Computed values

| crystal | symmetry | case | measured | method | result |
|---|---|---|---|---|---|
| LaMg3Sb3 | P6_3/mmc | - | - | r²SCAN+rVV10 | formation energy -0.77 eV/atom |
| K3Li2Be6F17 | R3 | - | - | r²SCAN | density 2.48 g/cm³; energy above competing phases 23 meV/atom; cohesive energy 4.93 eV/atom |
| UPt2GaSi | P4/nmm | - | - | r²SCAN | volume 18.0 Å³/atom |
| EuSO4 | P2_1/m | - | - | r²SCAN+rVV10 | net magnetic moment 1.17 μB/atom |
| RhO(OH) | R3m | - | - | optB86b-vdW | volume 9.3 Å³/atom |
| CsYCdSe3 | Cmcm | share: 10 | optical gap 2.54 eV (for light along the 11.1 Å axis, at an unstated temperature, by optical absorption, on a single crystal) | HSE06 with 10% exact exchange | band gap by HSE06 with 10% exact exchange 2.53 eV |
| RhSbO4 | I4_1md | - | - | r²SCAN | density 7.15 g/cm³; energy above competing phases -43 meV/atom; cohesive energy 4.53 eV/atom |
| LuOCl | Amm2 | - | - | DD-r²SCANH with spin-orbit coupling | theoretical band gap 7.31 eV |